NiPS3 (C2/m) | DFT-PBE | max. atomic spin moment m_s: 1.146 μ_B [lab value: ordered moment = 1.05 μB (monoclinic layered honeycomb, for Ni, quoted from earlier experiment)]
Ca6Mn5O15 (R32) | PBE+U | max. atomic spin moment m_s: 3.940 μ_B
BaMnSb2 (I4/mmm) | DFT (LDA) | max. atomic spin moment m_s: 3.565 μ_B [lab value: ordered moment = 3.95 μB (for Mn, at 4 K, by neutron diffraction, on a single crystal)]
Na2CrFeF6 (C2/m) | HSE03 | max. atomic spin moment m_s: 3.556 μ_B
Gd5Re2B2C5 (Cmmm) | PBE+U | max. atomic spin moment m_s: 6.890 μ_B
Mo4AlS8 (F-43m), at 1.5 GPa | DFT-HSE06 | max. atomic spin moment m_s: 0.228 μ_B
Ba2Mn2OSe2F2 (I4/mmm), ferromagnetic (101) planes stacked antiferromagnetically | DFT-PBE | max. atomic spin moment m_s: 4.443 μ_B | energy relative to the FM-initialized state: -167.7 meV per Mn atom
KFeCl3 (Pnma), +1.5% equibiaxial strain in (010) | DFT-PBEsol | max. atomic spin moment m_s: 3.411 μ_B | strain energy E_s: 0.911 meV atom⁻¹ | mean in-plane stress (negative in compression): 0.693 GPa [lab value: unstrained KFeCl3 (Pnma): ordered moment = 4.1 μB (for Fe, 4.2 K, neutron powder diffraction)]
zincochromite (ZnCr2O4), under biaxial strain of +2.4% in the (001) plane, other dimensions fixed | LDA+U (remark: not the ground state) | max. atomic spin moment m_s: 2.960 μ_B
Fe2HfSi2 (Pbcm) | DFT-PBE | max. atomic spin moment m_s: 1.390 μ_B
rhombohedral LaFeO3 (R-3c) | DFT-PBE | max. atomic spin moment m_s: 3.904 μ_B [lab value: LaFeO3 (Pnma): ordered moment = 4.4 μB (for Fe, 110 K, neutron powder diffraction)]
Fe8Co7Ni (P4/mmm), at a pressure of 6 GPa | DFT-PBE | max. atomic spin moment m_s: 2.781 μ_B
Li2CaMn3O8 (R-3m) | RPBE | max. atomic spin moment m_s: 2.777 μ_B
MnBi2Te4, sheet, +1% biaxial strain in its plane | DFT-PBEsol | max. atomic spin moment m_s: 4.362 μ_B
Li3VRuO5 (P-1) | PBE+U | max. atomic spin moment m_s: 1.860 μ_B
Sr2RuSnO6 (P4/mcc) | DFT-HSE06 | max. atomic spin moment m_s: 1.498 μ_B
DyYV2O8 (I-4), lattice fixed to that of YInV2O8 | DFT-r2SCAN | max. atomic spin moment m_s: 4.862 μ_B
Lu3Fe3Ga8 (Immm) | DFT-PBE | max. atomic spin moment m_s: 2.330 μ_B
Lu2Mn3Co4 (R-3m) | DFT-PBE | max. atomic spin moment m_s: 1.460 μ_B
Sr4Co3ReO12 (P4/mmm) | PBE+U | max. atomic spin moment m_s: 2.970 μ_B
LiYCrO4 (P21/c) | DFT-r2SCAN | max. atomic spin moment m_s: 1.860 μ_B
Ag4Mn3NiO8 (C2/m) | DFT-r2SCAN | max. atomic spin moment m_s: 3.790 μ_B
CuF2, two-dimensional (2D) nanosheet | DFT-HSE06 | max. atomic spin moment m_s: 0.812 μ_B
lacunar spinel V4GaS8 (F-43m), +2.4% [001] uniaxial strain | DFT (LDA) | max. atomic spin moment m_s: 1.222 μ_B [lab value: unstrained V4GaS8 (rhombohedral lacunar spinel, R3m): ordered moment = 0.22 μB (for V, 1.5 K, powder neutron diffraction)]